Computed values

Formula & Space group & Case & Method & Remark & Result & experiment \\
\hline
lithium orthovanadate & I4/mmm & - & PBEsol & - & G$_{VRH}$ 97.33 GPa; E$_{Hill}$ 226.7 GPa; C$_{11}$ 315.7 GPa; C$_{12}$ 86.79 GPa; C$_{13}$ 56.33 GPa; C$_{33}$ 114.5 GPa & - \\
Pd4 Rh5 & I4/mmm & - & r2SCAN & - & cell volume per atom 14.3 Å3/atom & - \\
B6 Nb1 V1 & Cm & - & r2SCAN & - & cell volume per atom 8.4 Å3/atom & - \\
WRuIr2O8 & Cmm2 & - & r2SCAN & - & N(E) within ~0.4 eV of E$_F$ 0.445 states/eV per atom & - \\
Ti2Ag3 & Cmcm & - & PBEsol & - & N(E) within ~0.2 eV of E$_F$ 0.673 states/eV per atom; DOS spin polarization near E$_F$ 16.82 %; largest on-site spin moment 0.804 μ_B & - \\
ReO3-type iron trifluoride & Pm$\bar{3}$m & AFM ↑↑↓↓ & PBEsol & doubtful & N(E) within ~0.4 eV of E$_F$ 0.298 states/eV per atom & - \\
C5H10N10O2 & P-1 & - & rVV10 & - & formation energy 0.05 eV atom⁻¹ & - \\
C3H8ClNO4 & P21/c & at 4 GPa & r2SCAN+D3(BJ)-ATM & - & cell volume per atom 7.7 Å3/atom & C3H8ClNO4 (P21/c) at ambient pressure: volume = 9.71 Å³/atom (293 K, diffraction) \\
P4 Pd4 Zr3 & I$\bar{4}$2m & - & PET-MAD-S 1.6 (machine-learned potential) & without LO-TO splitting & ω$_{max}$(Γ) 355 cm⁻¹ & - \\
Au1 Cs3 Ge4 & Pmmn & (001)-plane biaxial strain: +1.2% & PBEsol & - & average electron effective mass 0.92 m_0 & - \\
triiron silicide & Fm$\bar{3}$m & ε_[111] = -3%, uniaxial & PBEsol & - & total magnetic moment per atom 1.13 μB/atom & unstrained Fe3Si (D0_3 (AlFe3 type), Fm-3m): saturation moment per atom = 1.21 μB (6.5 K) \\
Co1 Ir1 Os4 Si2 & P$\bar{4}$m2 & - & r2SCAN & - & incompressibility 336 GPa & - \\
MoSe2 & P-6m2 & at 1.5 GPa & PBEsol & - & strong optical absorption onset E$_{onset}$ at 10 μm⁻¹ 1.865 eV; R at 589 nm 43.08 %; real part of the complex refractive index at 589 nm 4.633; optical extinction coefficient at a wavelength of 589 nm 0.911; real part of the complex refractive index at 193 nm 1.243; optical extinction coefficient at a wavelength of 193 nm 2.200 & MoSe2 (2H, P63/mmc) at ambient pressure: refractive index = 3.26 (at 400 nm, Kramers-Kronig reflectivity) \\
Ga2CrTeO8 & Cmmm & +2.4% biaxial strain in the (001) plane & r2SCAN & doubtful: two programs disagree under PBEsol & strain-induced change in total energy 13.14 meV per atom & - \\
C2 Cu1 Ga1 Mn4 & P$\bar{6}$m2 & - & SCAN & - & total magnetic moment per atom 1.29 μB/atom & - \\
ordered GaP$_{0.4}$As$_{0.4}$Sb$_{0.2}$ & C2 & - & GFN1-xTB (tight binding) & - & cell volume per atom 24.2 Å3/atom & - \\